Formula & Space group & Case & Method & Calculated bandgap [eV] & measured \\
\hline
silver thioaluminate (AgAlS$_2$) & #156 & - & DD-RSH-CAM & 3.07 & AgAlS2 (I-42d): band gap 3.13 eV (single crystal, room-temperature gap) \\
Zr5Si & Cmmm & on the lattice of Ta5Si & hybrid DFT (HSE06) & 0.00 & - \\
YAlN$_2$ & #156 & - & GW (G₀W₀@r2SCAN) & 2.75 & - \\
LiCa$_2$PSe & #123 & (001) in-plane biaxial strain of -1.5% & GW (G₀W₀@r2SCAN) & 2.59 & - \\
HfSnS$_3$Se & #6 & - & r2SCAN+D3(BJ) & 0.21 & - \\
Mg2Cd3SeS4 & Cm & - & hybrid DFT (HSE06) & 2.74 & - \\
Pt3Se4Te2 & P3m1 & - & HSE06+D3(BJ) & 0.00 & - \\
SiSSe & #46 & (010) in-plane biaxial strain of +1% & B1WC & 3.57 & - \\
MgScNO & P4/mmm & at 2.5 GPa & WC & 0.77 & - \\
Nb$_2$BSb & #194 & at the lattice parameters of Nb$_2$BAs & HISS & 0.00 & - \\
MnRh$_2$Al$_3$ & #123 & (001) in-plane biaxial strain of +0.75% & PBEsol+SOC & 0.00 & - \\
Si3GeCl8 & Pm & - & GW (G₀W₀@HSE06) & 4.18 & - \\